Calculated properties

At the DFT (PBE) level, the palladium cobalt ruthenium germanide PdCo2RuGe2 (P-6m2) (remark: doubtful) shows a magnetization M of 0.40 Bohr magnetons per atom.
At the PW91 level, Pb2SnTiO6 (Pmm2) shows a calculated Eg^dir of 1.893 eV.
According to DFT-LDA, the Ta-W compound TaW2 (I4/mmm) has a DOS within ~0.2 eV of EF of 0.354 states/eV per atom and a mean carrier speed at the Fermi energy of 8.661 10⁵ m/s.
At the HSE06 hybrid DFT level, MgZnO2 (C2/m) shows a calculated Eg^dir of 4.316 eV. As measured, MgZnO2 (alloy, P63mc) has a band gap of 4.5 eV (film).
According to DFT (PBE), the calcium iron phosphide Ca2Fe7P4 (Pmn2_1) has a volume per atom of 13.9 A^3/atom.
At the DFT-LDA level, Cd1 F2 H2 Hg1 (Cmmm) shows a DOS within ~0.2 eV of EF of 0.156 states/eV per atom.
At the DFT (PBE) level, PdAu (Imma) (remark: doubtful: it includes the strain energy of another functional's geometry) shows a configurational energy (R-3m ordering taken as zero) of -8.106 meV atom⁻¹.
According to SevenNet-0 (machine-learned potential), Y2CoSn8 (P4/mmm) has a volume per atom of 24.5 A^3/atom.
According to r2SCAN meta-GGA, Ge1 Pd2 Pt2 Si1 (P-6m2) has a DOS within ~0.2 eV of EF of 0.546 states/eV per atom.
At the DFT (PBE) level, the potassium copper vanadium selenide KCu2VSe4 (Ama2) (-1% biaxial strain in the (100) plane) shows a volume per atom of 25.4 A^3/atom. Measurements on unstrained KCu2VSe4 (Ama2) find a volume of 24.37 Å³/atom (293 K, diffraction).
According to DFT (PBEsol), the zirconium germanide Zr5Ge3 (P6_3/mcm) has an a-axis lattice constant of 8.016 Å, a unit-cell parameter c of 5.552 Å, a crystal density of 7.245 g/cm3, a mean nearest-neighbor separation of 2.748 Å, a minimum first-shell distance around Ge of 2.738 Å and a maximum first-shell bond length around germanium of 3.302 Å. Measurements on Zr5Ge3 (P63/mcm) find a = 7.993, c = 5.597 Å (Mn5Si3 type) and a density of 7.29 g/cm³ (Mn5Si3 type, x-ray density).
According to DFT (PBEsol), TiNbO4 (Pca21) (remark: doubtful) has a DOS within ~0.4 eV of EF of 0.528 states/eV per atom and a spin polarization near the Fermi level of 36.84 %.
According to GFN1-xTB (tight binding), 2H-GaAs (-0.75% biaxial strain in the (0001) plane) has a strain energy per atom of 1.022 meV atom⁻¹ and an average in-plane stress (tensile positive) of -0.948 GPa.
According to HSE06@PBE, the gallium aluminum oxide Ga3AlO6 (R3) (+0.8% biaxial strain in the (0001) plane) has a calculated Eg^dir of 5.151 eV. Experimentally, Al0.5Ga1.5O3 (alloy, monoclinic beta, C2/m) has a band gap of 5.15 eV (film, XPS energy loss onset).
According to rVV10, Mo4 S3 Te5 (P3m1) has a bulk elastic modulus of 47 GPa.
At the HSE06@PBE level, wurtzite BN shows a calculated band gap of 6.62 eV. When BN (phase not stated) is measured, the band gap is 6.0 eV (indirect).
According to optB88-vdW, the tin hafnium oxide SnHfO3 (R-3) (-3% biaxial strain in the (0001) plane) has a mh* (harmonic average over directions) of 0.571 m_e, a strain energy per atom of 20.83 meV atom⁻¹ and an average in-plane stress (tensile positive) of -6.348 GPa.
At the DFT (PBE) level, the Ti-Ta-Mo-Al compound TiTaMoAl (F-43m) shows a calculated band gap of 0.00 eV.
According to HSEsol, O6 Si2 Sn1 (C222) has a calculated band gap of 5.07 eV.
According to DFT (PBE), B27 TiSi (-2.25% biaxial strain in the (001) plane) has a volume per atom of 14.4 A^3/atom.
At the PBE+D3(BJ) level, Hf2 Se3 Te3 Zr1 (P3m1) (+1% biaxial strain in the (0001) plane, other dimensions held) shows a DOS within ~0.2 eV of EF of 0.207 states/eV per atom, a strain energy per atom of 1.788 meV atom⁻¹ and an average in-plane stress (tensile positive) of 1.077 GPa.
According to PET-MAD-S 1.6 (machine-learned potential), As2 Cu3 I2 Ta1 (Cmm2) (at 6 GPa) has a volume per atom of 21.8 A^3/atom.
According to DFT (PBE), the hafnium tungsten carbide Hf3W3C5 (Cm) (+0.5% biaxial strain in the (001) plane) has a DOS within ~0.4 eV of EF of 0.363 states/eV per atom.
At the PET-OMat-S+D3(BJ) (machine-learned potential) level, Au5 Cl4 H1 (I4/mmm) shows a volume per atom of 23.9 A^3/atom.
At the r2SCAN meta-GGA level, B1 KCl shows a me* of 0.44 m_e. Experiment gives KCl (Fm-3m) an electron mass of 0.92 m_e (polaron, cyclotron resonance).
At the DFT-LDA level, Ge1 O8 Si3 (P3) (-0.8% uniaxial strain along [0001]) shows a calculated band gap of 4.87 eV.
According to r2SCAN meta-GGA, Al2PAs (R3m) has a volume per atom of 21.7 A^3/atom.
According to DFT (PBE), the bismuth indium gallium sulfide BiIn2GaS6 (R3) has a formation energy per atom of -0.44 eV atom⁻¹.
According to DFT (PBEsol), Ni3 O6 Se1 (R3) (remark: not the ground state) has a GH of 81.50 GPa, an aggregate Young's modulus Y (VRH) of 214.5 GPa, an elastic tensor component C11 of 328.8 GPa, an elastic tensor component C12 of 154.2 GPa, an elastic tensor component C13 of 132.9 GPa and an elastic tensor component C33 of 266.2 GPa.
At the DFT (PBE) level, the mercury lead oxide HgPbO3 (R32) (+2% biaxial strain in the (0001) plane, other dimensions held) shows a strain energy per atom of 9.235 meV atom⁻¹ and an average in-plane stress (tensile positive) of 4.980 GPa.
According to DFT (PBEsol), BaSrTi2O6 (P4mm) (+1.6% uniaxial strain along [110]) (remark: doubtful) has a maximum first-shell bond length around strontium of 2.827 Å.
At the DFT (PBEsol) level, the chromium iron cobalt germanide CrFeCo4Ge2 (R-3m) shows a largest on-site spin moment of 2.828 μB.